Simulation summary

Q: What does DFT-PBEsol give for CrTi₂Zr₂N₅ (Cm) (moments aligned in the same direction)?
A: The lattice constant a is 5.334 Å, the lattice constant b is 3.079 Å, the lattice constant c is 12.42 Å, the density is 6.581 g/cm³ and the mean distance to the nearest neighbour is 2.141 Å.

Q: What does DFT-PBEsol give for ZrHfO₂Se₂ (Pmm2)?
A: The lattice constant a is 3.930 Å, the lattice constant b is 3.943 Å, the lattice constant c is 7.564 Å, the density is 6.512 g/cm³, the mean distance to the nearest neighbour is 2.219 Å and the shortest distance from Hf to its first shell of neighbours is 1.972 Å.

Task: estimate the DFT-r2SCAN result for TiSiGe (Amm2) (biaxially strained by +1.5% in the (010) plane).
Answer: lattice constant a 3.668 Å, lattice constant b 3.559 Å, lattice constant c 14.20 Å, density 5.324 g/cm³, mean distance to the nearest neighbour 2.557 Å and shortest distance from Ge to its first shell of neighbours 2.473 Å

Q: What does DFT-r2SCAN give for Pb4Ge3Sn (Amm2) (at 1 GPa)?
A: The lattice constant a is 4.467 Å, the lattice constant b is 9.023 Å, the lattice constant c is 12.96 Å, the density is 7.407 g/cm³, the mean distance to the nearest neighbour is 2.686 Å and the mean distance from the Pb site to its 4 nearest neighbours is 2.838 Å.

Task: estimate the DFT-HSE06 result for Hf₂Zr₂S₇Se (Cm).
Answer: lattice constant a 12.69 Å, lattice constant b 7.438 Å, lattice constant c 7.317 Å, density 4.928 g/cm³, mean distance to the nearest neighbour 2.553 Å and β of the conventional cell 124.7 °

Task: estimate the DFT-PBEsol result for Mn₂La₂CGe₂ (C2/m).
Answer: lattice constant a 11.10 Å, lattice constant b 4.076 Å, lattice constant c 7.233 Å, density 7.177 g/cm³, mean distance to the nearest neighbour 2.220 Å and β of the conventional cell 129.6 °

Q: What does DFT-r2SCAN give for Ru2B3 (P63/mmc)?
A: The lattice constant a is 2.910 Å, the lattice constant c is 12.78 Å, the density is 8.317 g/cm³, the mean distance to the nearest neighbour is 2.052 Å, the shortest distance from Ru to its first shell of neighbours is 2.180 Å and the longest distance from Ru to its first shell of neighbours is 2.190 Å.
In the lab, Ru2B3 (P63/mmc) shows a = 2.905, c = 12.81 Å (hexagonal) and a density of 8.32 g/cm³ (hexagonal, theoretical density from lattice).

Q: What does r²SCAN+D3(BJ) give for Sb4Te3 (R-3m)?
A: The lattice constant a is 4.300 Å, the lattice constant c is 84.05 Å, the density is 6.440 g/cm³, the mean distance to the nearest neighbour is 3.000 Å, the shortest distance from Sb to its first shell of neighbours is 2.914 Å and the longest distance from Sb to its first shell of neighbours is 3.170 Å.
As measured, it has a = 4.275, c = 83.564 Å (293 K, diffraction).